Simulation summary

| Crystal | Symmetry | System | measured | Theory | Remark | Result |
|---|---|---|---|---|---|---|
| Na2MgH4 | I4/mmm | - | - | r2SCAN+rVV10 | - | modulus of rigidity 26 GPa; tensile modulus 62 GPa |
| Cs2ZnTe | Fm-3m | - | - | r2SCAN+rVV10 | - | heat of formation -0.66 eV atom⁻¹ |
| CaMg2As2 | P-3m1 | - | - | the RPA on formation and cohesion (on r2SCAN's orbitals) | from grey As | formation energy E_f at the RPA level -1.11 eV atom⁻¹ |
| Mg2RuO4 | P4122 | - | - | r²SCAN | the magnetic order is undecided | maximum local magnetic moment 1.23 μ_B; magnetic polarization J 0.31 T; energy of the lowest non-ferromagnetic order relative to the ferromagnetic state -3 meV per magnetic atom |
| wurtzite AlN | P63mc | - | - | the RPA on a second structure type (on r2SCAN's orbitals) | - | relative energy of the rocksalt phase in the random-phase approximation 149 meV per atom |
| BaSrO2 | R-3m | - | - | r²SCAN | - | B_0 83 GPa |
| KBa4B3N6 | Im-3m | - | - | r²SCAN | - | heat of formation -1.15 eV atom⁻¹ |
| GaAsSe | Pnma | - | - | r2SCAN+rVV10 | - | modulus of rigidity 12 GPa; tensile modulus 31 GPa |
| CaMnGeO4 | Pnma | - | - | r2SCAN+U | - | modulus of rigidity 46 GPa; tensile modulus 120 GPa |
| C11H15BF2 | P-1 | (011) surface | - | r2SCAN+rVV10 | - | specific surface energy 0.11 J/m² |
| Fe6Ge5 | C2/m | - | - | r²SCAN | - | atomic volume 13.2 Å³/atom |
| cubic K2Sn2O3 | - | - | - | r²SCAN | - | B_0 27 GPa |
| ThNiSi | I41md | - | - | the RPA on the bulk modulus (on r2SCAN's orbitals) | - | bulk modulus K calculated within the RPA 134 GPa |
| chalcopyrite silver gallium selenide | I-42d | - | - | derived from DFT (r2SCAN) | - | E_g (r2SCAN starting point of G0W0) 0.84 eV |
| euclase (BeAlSiO4(OH)) | - | - | - | r²SCAN | - | total magnetic moment per atom 0.00 μB/atom |
| Y5Au2(1 1 0) slab | C2/c | - | - | r²SCAN | - | specific surface energy 1.23 J/m² |
| Fe7Co | Im-3m | - | - | r²SCAN | - | total magnetic moment per atom 2.52 μB/atom |
| SrB2O4 | Pbcn | - | - | HSE | - | calculated smallest direct gap 6.93 eV |
| Cu2CdSiSeS3 | Cm | - | - | r²SCAN | - | mass per unit volume 4.63 g/cc; E_compound − E_competing phases 14 meV per atom; cohesive energy E_c 3.71 eV atom⁻¹ |
| Ti6In2O | C2/m | - | - | r²SCAN | - | modulus of rigidity 59 GPa; tensile modulus 151 GPa |
| scandium oxysulfide(10-10) slab | P63/mmc | - | - | r2SCAN+rVV10 | - | specific surface energy 1.13 J/m² |
| α-germanium telluride | - | - | band gap 0.6 eV (distorted rock salt) | HSE | - | calculated band gap 0.72 eV |
| Th2Rh3Sn5 | Cmc21 | - | - | PBEsol+DMFT at 600 K with a fixed double counting | - | magnetic-ion share of the DMFT DOS at the gap edge where that share is smaller (0 if gapless or if a wide band sets the gap) 0.00 % |
| LiCaBi | F-43m | (111) surface | - | r²SCAN | may be polar | specific surface energy 0.51 J/m² |
| LiSi2N3 | Cmc21 | - | band gap 6.4 eV (powder) | HSE | - | calculated band gap 6.50 eV |
| cesium peroxide(0 1 1) slab | Immm | - | - | r²SCAN | - | specific surface energy 0.12 J/m² |
| Ni5GeP | P4/mmm | - | - | r²SCAN | - | total magnetic moment per atom 0.00 μB/atom |
| Sr4Bi2O | I4/mmm | - | - | r2SCAN, harmonic | - | softest optical mode frequency at the Γ point (r2SCAN, negative for an unstable mode) -48 cm^-1; r2SCAN frequency of the highest-lying Γ phonon before the LO-TO correction 278 cm^-1; min. cell-doubling phonon freq. (r2SCAN, imaginary as negative) -52 cm^-1; wavenumber of the largest imaginary mode at the r²SCAN level (written as negative, 0 if absent) -52 cm^-1; phonon cutoff frequency from r2SCAN 378 cm^-1 |
| Mo2Fe3Si | P63/mmc | - | - | OFR2 | - | heat of formation -0.24 eV atom⁻¹ |
| ZrSe5 | Cmcm | - | - | HSE | - | calculated band gap 0.00 eV |
| FeNiPt6 | P4/mmm | - | - | PBEsol+DMFT at 600 K with a fixed double counting | - | magnetic-ion share of the DMFT DOS at the gap edge where that share is smaller (0 if gapless or if a wide band sets the gap) 0.00 % |
| HfTiNi2H6 | Amm2 | - | - | r²SCAN | - | B_0 167 GPa |